tetragonal GeO2; AM05 (remark: doubtful: it includes the strain energy of another functional's geometry); ΔHf: -1.63 eV atom⁻¹ [lab value: formation enthalpy = -580.1 kJ/mol (298.15 K)]